Calculated properties

According to r2SCAN+rVV10, ordered Sn₀.₁₈₇₅Si₀.₁₂₅Ge₀.₆₈₇₅ (#6) has a calculated electronic band gap of 0.00 eV.
At the HSE level, Sr (#225) shows a calculated electronic band gap of 0.00 eV. Experimentally, it has a band gap of 0 eV (a metal, no gap).
At the HSE06@PBE level, an atomically thin sheet of BAs (#187) (2 ML) (remark: doubtful: the k-mesh, or the interpolation on it, may be too coarse) shows a calculated electronic band gap of 0.96 eV. Experiment gives bulk BAs (zincblende, F-43m) a band gap of 1.82 eV.
According to GGA-PBE, the (11-20) surface of Y3In2N5 (R-3m) (5.2 Å film) (remark: doubtful: the gap is so narrow that the bands may be crossed or inverted) has a calculated electronic band gap of 0.04 eV.